Simulation summary

| Formula | Space group | Case | Theory | Remark | Result | experiment |
|---|---|---|---|---|---|---|
| NiPtAl2 | P4/mmm | - | LDA | - | atomic volume 12.8 Å³ per atom | - |
| Ga6AlAs6Sb | R3m | - | PET-OMat-S+D3(BJ) (machine-learned potential) | - | lowest ω_opt(Γ) (< 0 if imaginary) 30.69 cm-1 | - |
| BeCuGaSe3 | Cc | - | GGA-PBEsol | - | electron effective mass m* 0.12 m_e | - |
| Ni4Ag5 | I4/mmm | - | EAM (force field) | - | isotropic shear modulus μ (Hill approximation) 37.21 GPa; Hill Young's modulus EH 100.9 GPa; single-crystal elastic constant C11 174.4 GPa; single-crystal elastic constant C12 70.66 GPa; single-crystal elastic constant C13 104.3 GPa; single-crystal elastic constant C33 144.1 GPa | - |
| SrPbO3 | Pm-3m | - | MACE-MPA-0 (machine-learned potential) | without LO-TO splitting | top zone-centre optical mode 609 cm-1 | - |
| Y2Mn2Ga2B | C2/m | - | HISS | doubtful: it relaxed to a cell whose proportions differ from the given one's by over 8% | atomic volume 16.8 Å³ per atom | - |
| GeTe3 | P4/mmm | - | r²SCAN | - | formation energy per atom 0.09 eV/atom | - |
| Ni2Fe3Co2 | Imm2 | - | HSE06 | - | calculated bandgap energy 0.00 eV | - |
| spinel ZnGa2O4 | Fd-3m | +1.6% uniaxial strain along [001] | r²SCAN | - | E_strain 1.272 meV/atom; stress along the uniaxial loading direction (positive for tension) 2.527 GPa | - |
| PbTiAs2O8 | P-3 | - | HSE06 | - | onset energy of strong light absorption (abs. coeff. 10/μm) 4.546 eV; 589 nm reflectivity 12.97 %; refractive index at 589 nm 2.126; imaginary refractive index (589 nm) 0.000; refractive index at 193 nm 2.027; imaginary refractive index (193 nm) 0.857 | - |
| simple cubic Si | - | R-3m before relaxation | GFN1-xTB (tight binding) | - | atomic volume 17.4 Å³ per atom | Si (Fd-3m): volume 20.02 Å³/atom (diffraction) |
| Zn4S2SeTe | Pm | - | PET-OMAD-S (machine-learned potential) | without LO-TO splitting | top zone-centre optical mode 306 cm-1 | - |
| Ti5Nb | P6/mmm | - | r²SCAN+rVV10 | doubtful: it includes the strain energy of another functional's geometry | formation energy per atom 0.03 eV/atom | - |
| TbPdC2 | Amm2 | - | MS-B86bl | - | density of states within about 0.2 eV of the Fermi energy 0.843 states/eV per atom; Fermi-surface average of vF 1.268 10⁵ m/s; spin polarisation in the vicinity of the Fermi level -73.10 %; maximum atom-resolved spin moment 5.692 μ_B | - |
| Mg2Hf2SbAs | Cmcm | -0.5% biaxial strain in the (001) plane | r²SCAN | - | density of states within about 0.4 eV of the Fermi energy 0.405 states/eV per atom; E_strain 0.686 meV/atom; average of the two in-plane principal stresses (tension taken as positive) -1.045 GPa | - |
| ScAl3N4 | Amm2 | C2 site ordering | HSE06 | - | median energy of optical transitions 9.062 eV; energy difference ΔE with respect to the Amm2 ordered configuration 0.000 meV/atom | - |